At the r2SCAN+D3(BJ) level, stannic fluoride in I-43m (under 6 GPa pressure) shows a volume of 11.4 Å³/atom. In the lab, SnF4 (I4/mmm) at ambient pressure shows a volume of 13.01 Å³/atom (diffraction).
At the MACE-MPA-0+D3(BJ) (machine-learned potential) level, B1 zinc monoxide shows a volume of 10.0 Å³/atom. When ZnO (P63mc) is measured, the volume is 11.90 Å³/atom (298 K, diffraction).
According to rev-vdW-DF2, Ta2V3 in Fmmm has a volume of 15.3 Å³/atom.
At the HISS level, Ca2Pt2Ga in C2/m shows a volume of 21.3 Å³/atom.
At the PBEsol+D3(BJ)-ATM level, Na2YScTe4 in P2/m shows a volume of 27.8 Å³/atom.
At the HSE06 level, Ag2HgSiSTe3 in Cm shows a volume of 29.9 Å³/atom.
According to PET-OMat-S (machine-learned potential), LuMoO4Cl in P-1 ((001) in-plane biaxial strain of +1%) has a volume of 17.2 Å³/atom.
At the PBEsol level, ZrNbIn in I4mm shows a volume of 20.1 Å³/atom.
According to r2SCAN, Hf2Nb2CN2 in Imm2 has a volume of 12.9 Å³/atom.
At the r2SCAN level, HfAlC2 in P4/mmm shows a volume of 11.4 Å³/atom.
At the PBEsol level, Nb8Ag in I4/mmm shows a volume of 17.5 Å³/atom.
At the WC level, Ca3Cu2Zn2P4 in P-3m1 shows a volume of 18.3 Å³/atom. As measured, it has a volume of 18.71 Å³/atom (diffraction).
According to PET-OMat-S (machine-learned potential), Ru2GeZn in P4/mmm has a volume of 13.9 Å³/atom.
According to HSEsol, In4N3As in Pmm2 has a volume of 17.6 Å³/atom.
At the MACE-MPA-0 (machine-learned potential) level, CdCo2P2 in I4/mmm shows a volume of 13.5 Å³/atom.
At the PBEsol level, MgZn4SeTe4 in R3m shows a volume of 27.8 Å³/atom.